Computed values

crystal  symmetry  case  functional  remark  mean atomic volume [Å³ per atom]  lab value
Ru3 Zn1  P-6m2, hexagonal  -  MACE-MPA-0 (machine-learned potential)  -  13.9  -
Au2 Cu3 Sn1  C2/m, monoclinic  -1% biaxial strain in the (010) plane  DFT (LDA)  doubtful: it relaxed to a cell whose proportions differ from the given one's by over 8%  14.8  -
Ag1 Al1 Hg2 Se4  I-42m, tetragonal  -  PET-OMAD-S (machine-learned potential)  -  26.3  -
ordered Rb0.5K1.5ZnSe2  Cm, monoclinic  -  DFT-HSE06  -  30.7  -
Hg1 Pb3 S5 Sn1  R3m, rhombohedral  -  DFT-PBEsol  -  24.1  -
La2Pd2PBiO2  P4mm  at 5 GPa  r2SCAN+D3(BJ)-ATM  -  18.5  -
Bi3 In1 S6  R3m, rhombohedral  +3% biaxial strain in the (0001) plane  HSE06+D3(BJ)  -  24.5  -
hexagonal lanthanum oxide  -  +3% uniaxial strain along [11-20]  MS1  -  16.5  unstrained La2O3 (Ia-3): volume = 18.62 Å³/atom (diffraction)
ordered Mo0.25W0.75  P2/m, monoclinic  -  MACE-MPA-0 (machine-learned potential)  -  15.9  -
Al2 In2 N3 P1  Pmm2, orthorhombic  -  DFT-PBEsol  -  14.8  -
Hf1 N3 Sc2  Immm, orthorhombic  -  MACE-MPA-0 (machine-learned potential)  -  11.4  -
P2Se  P21/m  -0.75% biaxial strain in the (001) plane  DFT (LDA)  -  19.4  -
YNiB2  Amm2  at 4 GPa  DFT-HSE06  -  13.2  -
C1 Hf2 O1  P4/mmm, tetragonal  -  r2SCAN-L  -  12.0  -
Ag1 Co2 Sc1  P4/mmm, tetragonal  -  DFT-HSE06  doubtful: it relaxed to a cell whose proportions differ from the given one's by over 8%  15.8  -
ordered Ga0.25Al0.75Sb  P-4m2, tetragonal  -  DFT-r2SCAN  -  29.3  -
Sb2OS2 (antimony oxysulfide)  Cmc2_1, orthorhombic  -  rVV10  -  22.2  Sb2OS2 (P-1): volume = 21.36 Å³/atom (diffraction)
C3 Ta1 V1 W1  R3, rhombohedral  -  DFT-PBEsol  -  10.2  -
MoSi2-type Au2Al  I4/mmm  +2% biaxial strain in the (110) plane  EAM (force field)  -  17.7  -
O3 Sr1 Zn2  Immm, orthorhombic  -3% biaxial strain in the (001) plane  MACE-MPA-0 (machine-learned potential)  -  12.4  -
In8P7As  F-43m  -  DFT-r2SCAN  -  26.1  -
Au2 In1 Sb2 Sn1  R3m, rhombohedral  -  HISS  doubtful: it relaxed to a cell whose proportions differ from the given one's by over 8%  25.6  -
C6H4ClNO2  P1, triclinic  at 2 GPa  HSE06+D3(BJ)  -  9.9  C6H4ClNO2 (P1) at ambient pressure: volume = 11.08 Å³/atom (90 K, diffraction)
Ba1 Cu1 Ga1 Pd1  R3m, rhombohedral  -  DFT-r2SCAN  -  23.3  -